First-principles data

formula  symmetry  measured  method  result
Li2PbGeS4  I-42m  band gap 2.41 eV (tetragonal)  r2SCAN, corrected for spin-orbit coupling  calculated energy gap 1.8 eV
fct iron platinum  -  net moment 1.7 μB/atom  PBE  net magnetic moment μ 1.6 μB per atom